Computed values

Task: estimate the GFN1-xTB (tight binding) result for GeBi2Te4 [R-3m] (+2% biaxial strain in the (0001) plane).
Answer: volume 28.3 Å³ per atom
When unstrained GeBi2Te4 (R-3m) is measured, the volume is 29.61 Å³/atom (diffraction).

Task: estimate the r2SCAN meta-GGA result for TaPO5 [C2/c] (-3.6% biaxial strain in the (100) plane).
Answer: volume 11.8 Å³ per atom
Experimentally, unstrained TaPO5 (P21/c) has a volume of 14.08 Å³/atom (diffraction).